DFT results

According to PET-MAD-S 1.6 (machine-learned potential), trigonal TaNbN2 (P-3m1, No. 164) has a volume of 10.8 Å3/atom.

According to SCAN+rVV10, orthorhombic SbGaNAs (Pmm2, No. 25) (remark: doubtful: it includes the strain energy of another functional's geometry) has a ΔHf of 0.24 eV per atom.

According to PBEsol, monoclinic Hf2TiIrO8 (C2/m, No. 12) has a ΔHf of -2.72 eV per atom.

According to r²SCAN+rVV10, hexagonal HfSSe (P63mc, No. 186) (uniaxial [1-100] strain of +0.75%) has a volume of 24.1 Å3/atom.

According to PBEsol, rhombohedral Pb2CoTeO6 (R-3, No. 148) has a net spin moment of 0.30 μ_B/atom.

At the MACE-MPA-0 (machine-learned potential) level, tetragonal NiAl7 (I4/mmm, No. 139) shows a volume of 15.3 Å3/atom.

According to LDA, monoclinic ZrNbSe4 (P2/m, No. 10) (uniaxial [001] strain of +1.5%) has an electronic DOS in a window of about ±0.2 eV centered on the Fermi energy of 0.471 states/eV per atom.

At the r2SCAN level, hexagonal BaPdO3 (P63/mmc, No. 194) shows a volume of 14.8 Å3/atom.

At the r2SCAN level, trigonal BaLaP2O8 (P-3m1, No. 164) shows a ΔHf of -2.91 eV per atom.

At the PBEsol level, tetragonal YSn2 (I41/amd, No. 141) (remark: doubtful: the cell is unstable against strain in DFT) shows an elastic modulus C11 of 91.47 GPa, an elastic modulus C12 of 47.47 GPa, an elastic modulus C13 of 38.10 GPa, an elastic modulus C33 of 105.5 GPa and an elastic modulus C44 of -26.31 GPa.

According to MACE-MPA-0 (machine-learned potential), monoclinic Ni3AgSn2Sb (Cm, No. 8) (+3% biaxial strain parallel to (100)) has an elastic strain energy of 11.29 meV per atom and a half-trace of the in-plane stress tensor (compression negative) of 3.257 GPa.

According to BEEF-vdW, monoclinic Mo2Ir3Co3 (Pm, No. 6) (remark: doubtful: it includes the strain energy of another functional's geometry) has a ΔHf of -0.17 eV per atom.

According to SevenNet-l3i5 (machine-learned potential), rhombohedral Al4PSb3 (R3m, No. 160) has a volume of 27.7 Å3/atom.

According to r2SCAN, tetragonal MgCdZn2S4 (I-42m, No. 121) has a me* of 0.21 mₑ.

According to r2SCAN, orthorhombic Ru3Ni (Pmm2, No. 25) (-1.5% biaxial strain parallel to (001)) has an electronic DOS in a window of about ±0.2 eV centered on the Fermi energy of 0.990 states/eV per atom, a Fermi velocity averaged over the Fermi surface of 3.524 10⁵ m/s, an elastic strain energy of 11.16 meV per atom and a half-trace of the in-plane stress tensor (compression negative) of -8.989 GPa.

At the r2SCAN level, trigonal Zn2EuSb2 (P-3m1, No. 164) shows a net spin moment of 1.39 μ_B/atom. As measured, it has a saturation moment per atom of 1.318 μB (trigonal, single crystal, in a saturating field, 1.72 K, SQUID magnetisation).